We ran rigid-ion Morse (force field) on ordered Sn0.5Si0.5O2 (#3) (+1.6% (010) biaxial strain) and found that its volume is 15.1 Å³/atom. When ZrOs2 (P63/mmc) is calculated with GGA-PBEsol, the volume is 16.4 Å³/atom. As measured, ZrOs2 (P63/mmc) has a volume of 16.57 Å³/atom (diffraction). We ran PET-OMat-S (machine-learned potential) on RbAuC2N2 (#148) (+1.6% (0001) biaxial strain) and found that its volume is 28.1 Å³/atom. In experiments on unstrained RbAuC2N2 (C2/c), the volume is 22.07 Å³/atom (diffraction). When Sc3Al2GaN6 (#146) is calculated with GGA-PBE, the volume is 12.8 Å³/atom. We ran GGA-PBEsol on Hf4TaC5 (#139) and found that its volume is 11.9 Å³/atom. We ran GGA-PBE on Na2CaNI (#123) and found that its volume is 23.3 Å³/atom. When scheelite-type rubidium pertechnetate (#88) is calculated with DFT-LDA, the volume is 16.5 Å³/atom. Experiment gives RbTcO4 (I41/a) a volume of 18.70 Å³/atom (diffraction). When TiMnGa2 (#65) (+0.75% (001) biaxial strain) is calculated with SevenNet-l3i5 (machine-learned potential), the volume is 14.5 Å³/atom. When InNaO (#123) (+0.75% (110) biaxial strain) is calculated with GGA-PBE, the volume is 17.7 Å³/atom. When ZrSi4C5 (#160) is calculated with GGA-PBE, the volume is 11.6 Å³/atom. We ran MACE-MPA-0 (machine-learned potential) on Ti3Mo3Al4 (#38) and found that its volume is 15.9 Å³/atom. When magnesium metastannate (#29) is calculated with GGA-PBEsol, the volume is 11.0 Å³/atom. We ran vdW-DF2 on Zr8O13 (#148) and found that its volume is 15.5 Å³/atom. We ran GGA-PBEsol on VCo3 (#139) and found that its volume is 10.6 Å³/atom. Experimentally, VCo3 (P6/mmm) has a volume of 11.21 Å³/atom (diffraction). We ran TPSS on rock-salt tin selenide (#225) and found that its volume is 27.5 Å³/atom. Measurements on it find a volume of 27.27 Å³/atom (diffraction). When ordered Sc0.5In0.5N (#156) (-3% (0001) biaxial strain) is calculated with revPBE+D3(BJ)-ATM, the volume is 14.5 Å³/atom. When CdHgAsF (P-6m2) is calculated with PBE+D3, the volume is 23.6 Å³/atom. We ran GGA-PBEsol on fluorite-type CoSi2 (Fm-3m) (-1% biaxial strain in the (001) plane) and found that its volume is 12.5 Å³/atom. Experiment gives unstrained CoSi2 (Fm-3m) a volume of 12.87 Å³/atom (diffraction). When GaPO4 (I-4) is calculated with DFT-LDA, the volume is 14.0 Å³/atom. In the lab, GaPO4 (P3121) shows a volume of 12.74 Å³/atom (293 K, diffraction). When GaBNP (#156) (at a pressure of 15 GPa) is calculated with GGA-PBEsol, the volume is 11.1 Å³/atom. When 10H-silicon carbide (#156) ([0001] axis strained uniaxially by -2%) is calculated with SevenNet-0 (machine-learned potential), the volume is 10.4 Å³/atom. When unstrained SiC (P3m1) is measured, the volume is 10.34 Å³/atom (diffraction). When SnWO5 (#107) is calculated with SevenNet-0 (machine-learned potential), the volume is 19.4 Å³/atom. When LiCoF4 (P21/c) (-2% uniaxial strain along [100]) is calculated with GGA-PBE (remark: not the ground state), the volume is 11.2 Å³/atom. As measured, unstrained LiCoF4 (P21/c) has a volume of 10.61 Å³/atom (diffraction). We ran r²SCAN on In3AsSb2 (#119) and found that its volume is 32.9 Å³/atom. When rock-salt sodium bromide ([001] axis strained uniaxially by +1%) is calculated with GGA-PBE, the volume is 27.5 Å³/atom. In the lab, unstrained NaBr (Fm-3m) shows a volume of 26.64 Å³/atom (diffraction). We ran MACE-MPA-0 (machine-learned potential) on fluorite-type magnesium fluoride (#225) and found that its volume is 10.2 Å³/atom. As measured, MgF2 (P42/mnm) has a volume of 10.73 Å³/atom (diffraction). When ordered InP0.5As0.5 (#31) ([100] axis strained uniaxially by +1%) is calculated with GGA-PBE, the volume is 27.9 Å³/atom. When RuCu (#12) is calculated with GGA-PBE, the volume is 13.0 Å³/atom. We ran PET-OMat-S (machine-learned potential) on bronze-phase titanium dioxide (+1.6% (001) biaxial strain) and found that its volume is 12.5 Å³/atom. Experiment gives unstrained TiO2 (P42/mnm) a volume of 10.40 Å³/atom (diffraction). When Mn2Al2PbSi (#99) (spins antiparallel between neighbouring (110) planes) is calculated with DFT-LDA, the volume is 15.4 Å³/atom. We ran GGA-PBE on TaTiWC3 (I4mm) and found that its volume is 10.7 Å³/atom. We ran PET-OMat-S (machine-learned potential) on Pd3Ni3GeSi2 (#6) and found that its volume is 13.2 Å³/atom.